[MACE-MPA-0 (machine-learned potential)] 1T-palladium diselenide, +2% uniaxial strain along [0001]: volume = 20.7 Å3/atom [experiment: unstrained PdSe2 (Pbca): volume 21.20 Å³/atom (diffraction)]
[SevenNet-0 (machine-learned potential)] Cu2GeSiSr2 (P-6m2, No. 187): volume = 23.3 Å3/atom
[GGA-PBEsol] Be3MgSeTe3 (R3m, No. 160), -0.8% uniaxial strain along [0001]: volume = 23.0 Å3/atom
[SG4] GeSi3 (P-3m1, No. 164): volume = 20.4 Å3/atom
[LDA] cesium nitrite (Cm, No. 8): volume = 21.0 Å3/atom
[r²SCAN] Pd3Zn (Pm-3m, No. 221): volume = 14.5 Å3/atom
[HSE06] LaCd2 (Fd-3m): volume = 26.4 Å3/atom
[GGA-PBEsol] GaGeV4 (P4/mmm, No. 123), -1% biaxial strain in the (001) plane: volume = 13.2 Å3/atom
[r²SCAN] TaRu4Al3 (P4/mmm): volume = 13.9 Å3/atom
[GFN1-xTB (tight binding)] In7P6Sb (R3m, No. 160): volume = 27.5 Å3/atom
[SevenNet-0 (machine-learned potential)] CaPtSi3 (I4mm, No. 107): volume = 17.8 Å3/atom
[HSE06] Hf2RhZn (Fm-3m, No. 225): volume = 17.8 Å3/atom
[PET-MAD-S 1.6 (machine-learned potential)] AlGa2NSb2 (Imm2, No. 44): volume = 21.2 Å3/atom
[PET-MAD-S 1.6 (machine-learned potential)] Al3As2InP2 (Amm2, No. 38): volume = 23.0 Å3/atom
[HSE06] AgNO3 (R-3c): volume = 13.9 Å3/atom [experiment: AgNO3 (Pbca): volume 12.97 Å³/atom (diffraction)]
[PET-OMAD-S (machine-learned potential)] Ag2HfO6W (R-3, No. 148): volume = 12.0 Å3/atom